DFT results

[MACE-MPA-0 (machine-learned potential)] Co4AlSiO8 [F-43m]: bulk modulus K = 173 GPa
[SevenNet-0+D3(BJ) (machine-learned potential)] Cs3RbH4 [Pm-3m]: bulk modulus K = 16 GPa
[GGA-PBEsol] LiTlGe [P6_3mc]: bulk modulus K = 43 GPa
[PET-OMat-S (machine-learned potential)] CoNiTi2O6 [R3] (remark: not the ground state): bulk modulus K = 172 GPa
[MACE-MPA-0 (machine-learned potential)] ordered CdHf0.5Zr0.5O3 [R3]: bulk modulus K = 129 GPa
[PET-MAD-S 1.6 (machine-learned potential)] ordered RuGe0.5Si0.5 [P2_1]: bulk modulus K = 156 GPa
[PET-OMat-S (machine-learned potential)] NaAg3Li4Se4 [P-43m]: bulk modulus K = 40 GPa
[PET-OMat-S (machine-learned potential)] NbVN2 [P3m1]: bulk modulus K = 216 GPa
[PET-OMat-S (machine-learned potential)] ordered Sb2Se0.5Te2.5 [Cm]: bulk modulus K = 13 GPa
[MACE-MPA-0 (machine-learned potential)] MnFeB2 [Pmc21]: bulk modulus K = 197 GPa
[PET-MAD-S 1.6+D3(BJ) (machine-learned potential)] Cs2TiBrI2Cl3 [Cm]: bulk modulus K = 13 GPa
[GGA-PBEsol] Cd6SeS5 [P31m]: bulk modulus K = 60 GPa
[GGA-PBEsol] Y3LuNi4Sb4 [P-43m]: bulk modulus K = 103 GPa
[PET-OMat-S (machine-learned potential)] Fe2Co3PtNi2 [Fmm2]: bulk modulus K = 121 GPa
[GGA-PBEsol] HgTe [F-43m]: bulk modulus K = 42 GPa; vs expt.: bulk modulus 42.3 GPa
[PET-OMat-S (machine-learned potential)] SnPbSi4Ge6 [P1]: bulk modulus K = 57 GPa
[MACE-MPA-0+D3(BJ) (machine-learned potential)] ordered Al0.2In0.6Ga0.2P [Pm]: bulk modulus K = 81 GPa
[PET-OMat-S+D3(BJ) (machine-learned potential)] ordered AlSb0.25As0.5P0.25 [P-42m]: bulk modulus K = 71 GPa
[PET-OMat-S (machine-learned potential)] Ag2NiSn [Pmn2_1]: bulk modulus K = 98 GPa
[MACE-MPA-0 (machine-learned potential)] Cd2Ag2AsPO8 [Amm2]: bulk modulus K = 89 GPa
[PET-OMat-S (machine-learned potential)] Al6PAs2Sb3 [Pm]: bulk modulus K = 58 GPa
[PET-MAD-S 1.6 (machine-learned potential)] AuInSn2 [P-6m2]: bulk modulus K = 60 GPa
[GGA-PBE] ilmenite-type CdSnO3: bulk modulus K = 128 GPa; vs expt.: CdSnO3 (phase not stated): bulk modulus 185 GPa
[GGA-PBEsol] Mg3Zn2CdS3Se3 [P31m]: bulk modulus K = 58 GPa
[PET-OMat-S (machine-learned potential)] SnPbSi4C5Ge [Cm]: bulk modulus K = 137 GPa
[GGA-PBEsol] Cd4Hg2SeS5 [P3m1]: bulk modulus K = 59 GPa
[PET-OMat-S (machine-learned potential)] ordered AgPTe2.5S0.5 [C2] (remark: doubtful: it relaxed to a cell whose proportions differ from the given one's by over 8%): bulk modulus K = 22 GPa
[PET-OMAD-S (machine-learned potential)] TaNbC [P3m1]: bulk modulus K = 210 GPa
[GGA-PBEsol] ScAlN2 [Pmmn]: bulk modulus K = 231 GPa
[PET-OMat-S (machine-learned potential)] ordered GaP0.2As0.8 [R3m]: bulk modulus K = 63 GPa
[PET-OMAD-S (machine-learned potential)] WIrO4 [Cmmm]: bulk modulus K = 271 GPa
[GGA-PBE] ordered Si1.5Ge1.5N4 [R-3m]: bulk modulus K = 254 GPa